Computed values

Formula & Symmetry & Functional & Formation energy per atom [eV atom⁻¹] & lab value \\
\hline
tetragonal NiNp$_{2}$C$_{2}$ & I4/mmm, No. 139 & r2SCAN meta-GGA & -0.26 & - \\
triclinic Ag$_{2}$Ni$_{3}$Ge & P-1, No. 2 & r2SCAN meta-GGA & -0.05 & - \\
monoclinic CdHgCu$_{4}$S$_{4}$ & C2, No. 5 & r2SCAN meta-GGA & -0.32 & - \\
monoclinic Gd$_{2}$La$_{4}$O$_{9}$ & C2/m, No. 12 & r2SCAN meta-GGA & -3.68 & - \\
HfPt3 & P63/mmc & r2SCAN meta-GGA & -1.12 & - \\
monoclinic Rh$_{2}$NiTe$_{4}$ & C2/m, No. 12 & r2SCAN meta-GGA & -0.36 & - \\
cubic Pb$_{3}$Ca & Pm-3m, No. 221 & r2SCAN+rVV10 & -0.41 & - \\
cubic CoTaGe & F-43m, No. 216 & r2SCAN+rVV10 & -0.48 & - \\
tetragonal Cu$_{2}$Ni$_{4}$Mg$_{2}$B & I4/mmm, No. 139 & r2SCAN meta-GGA & -0.18 & - \\
NdNiPbSn & Cmcm & r2SCAN meta-GGA & -0.52 & - \\
tetragonal Bi$_{2}$O$_{2}$Se (bismuth oxyselenide) & I4/mmm, No. 139 & r2SCAN+rVV10 & -1.11 & formation enthalpy -438 kJ/mol (give or take 0.035, at 298 K, from decomposition pressures) \\
Ta6C2N & P-31m & r2SCAN meta-GGA & -0.80 & - \\
trigonal GaKH$_{2}$ & P3$_{1}$21, No. 152 & r2SCAN meta-GGA & -0.26 & - \\
tetragonal Pd$_{2}$RbAs$_{2}$ & I4/mmm, No. 139 & r2SCAN meta-GGA & -0.48 & - \\
orthorhombic SnSr$_{3}$Se$_{4}$ & Pmm2, No. 25 & r2SCAN meta-GGA & -1.88 & - \\
monoclinic W$_{2}$As$_{3}$ & C2/m, No. 12 & r2SCAN meta-GGA & -0.10 & - \\